First-principles data

crystal	space group	system	measured	functional	result
wurtzite GaP	-	biaxial ε$_{∥}$ = -1.5%, (0001) plane	GaP (P63mc): a = 3.842, c = 6.335 Å (nanostructure, synchrotron X-ray diffraction); unstrained GaP (zincblende, F-43m): density = 4.13 g/cm³ (300 K)	GGA-PBE	cell parameter a 3.822 angstrom; lattice parameter c 6.427 angstrom; mass per unit volume 4.113 g/cm^3; average nearest-neighbor distance 2.357 angstrom; distance from gallium to the closest atom in its first coordination shell 2.357 angstrom; longest Ga bond length in the first coordination shell 2.386 angstrom
simple cubic Bi	Pm-3m	-	Bi (R-3m): density = 9747 kg/m³	GGA-PBE	cell parameter a 3.278 angstrom; mass per unit volume 9.855 g/cm^3; average nearest-neighbor distance 3.278 angstrom; minimum distance from Bi to any other atom 3.278 angstrom
Bi$_{3}$SbTe$_{6}$	Pm	-	-	PBE+D3(BJ)	cell parameter a 7.551 angstrom; b 4.355 angstrom; lattice parameter c 10.39 angstrom; mass per unit volume 7.581 g/cm^3; average nearest-neighbor distance 3.066 angstrom; conventional unit cell angle β 104.0 degrees
ordered Ga$_{1.5}$Al$_{0.5}$NAs	P3m1	-	-	GGA-PBE	cell parameter a 3.625 angstrom; lattice parameter c 12.13 angstrom; mass per unit volume 4.981 g/cm^3; average nearest-neighbor distance 2.097 angstrom; distance from nitrogen to the closest atom in its first coordination shell 1.892 angstrom; longest N bond length in the first coordination shell 2.160 angstrom
BaSn2PAs	P4mm	at 3 GPa	-	r2SCAN meta-GGA	cell parameter a 5.049 angstrom; lattice parameter c 6.207 angstrom; mass per unit volume 5.044 g/cm^3; average nearest-neighbor distance 2.729 angstrom; distance from barium to the closest atom in its first coordination shell 2.984 angstrom; longest Ba bond length in the first coordination shell 3.222 angstrom
MgZn2O3	Cm	-	-	GGA-PBE	cell parameter a 11.94 angstrom; b 3.297 angstrom; lattice parameter c 7.747 angstrom; mass per unit volume 4.561 g/cm^3; average nearest-neighbor distance 1.994 angstrom; conventional unit cell angle β 104.2 degrees
Zn4S3O	P3m1	-	-	GGA-PBEsol	cell parameter a 3.660 angstrom; lattice parameter c 11.89 angstrom; mass per unit volume 4.499 g/cm^3; average nearest-neighbor distance 2.182 angstrom; distance from zinc to the closest atom in its first coordination shell 1.953 angstrom; longest Zn bond length in the first coordination shell 2.311 angstrom
Na$_{4}$MgAu	I422	-	-	GGA-PBEsol	cell parameter a 7.840 angstrom; lattice parameter c 5.401 angstrom; mass per unit volume 3.133 g/cm^3; average nearest-neighbor distance 3.055 angstrom
PbSrHf2O6	P4/mmm	-	-	GGA-PBEsol	cell parameter a 4.119 angstrom; lattice parameter c 8.241 angstrom; mass per unit volume 8.883 g/cm^3; average nearest-neighbor distance 2.226 angstrom; minimum distance from Pb to any other atom 2.912 angstrom
AgSbVO$_{4}$	P4$_{3}$22	-	-	PBE+U	cell parameter a 6.547 angstrom; lattice parameter c 9.046 angstrom
Ni$_{4}$SiPd$_{3}$	Pm	ferromagnetic configuration	-	GGA-PBEsol	cell parameter a 4.641 angstrom; b 4.115 angstrom; lattice parameter c 5.104 angstrom; mass per unit volume 9.975 g/cm^3; average nearest-neighbor distance 2.408 angstrom; conventional unit cell angle β 96.25 degrees
ordered PbSe$_{0.5}$Te$_{0.5}$	P4mm	[001] axis strained uniaxially by -0.5%	-	r2SCAN meta-GGA	cell parameter a 4.504 angstrom; lattice parameter c 6.423 angstrom; mass per unit volume 7.913 g/cm^3; average nearest-neighbor distance 3.030 angstrom; distance from tellurium to the closest atom in its first coordination shell 3.138 angstrom; longest Te bond length in the first coordination shell 3.285 angstrom
SrCdH$_{4}$	Cmc2$_{1}$	at p = 2 GPa	-	GGA-PBE	cell parameter a 3.978 angstrom; b 13.03 angstrom; lattice parameter c 5.886 angstrom; mass per unit volume 4.442 g/cm^3; average nearest-neighbor distance 1.989 angstrom; average nearest-neighbor distance at the 6-coordinate Cd site 2.049 angstrom
Li$_{3}$Mn$_{2}$FeO$_{6}$	C2/m	-	-	PBE+U	cell parameter a 12.61 angstrom; b 3.056 angstrom; lattice parameter c 6.063 angstrom; conventional unit cell angle β 104.3 degrees
Pb$_{2}$TiSnO$_{6}$	Pmm2	biaxial ε$_{∥}$ = +1%, (100) plane	-	GGA-PBEsol	cell parameter a 3.969 angstrom; b 8.015 angstrom; lattice parameter c 4.187 angstrom; mass per unit volume 8.440 g/cm^3; average nearest-neighbor distance 2.051 angstrom; distance from titanium to the closest atom in its first coordination shell 1.768 angstrom
ordered Si$_{0.5}$Ge$_{0.5}$	Cm	-	-	GGA-PBEsol	cell parameter a 13.00 angstrom; b 3.921 angstrom; lattice parameter c 6.789 angstrom; mass per unit volume 3.927 g/cm^3; average nearest-neighbor distance 2.376 angstrom; conventional unit cell angle β 100.0 degrees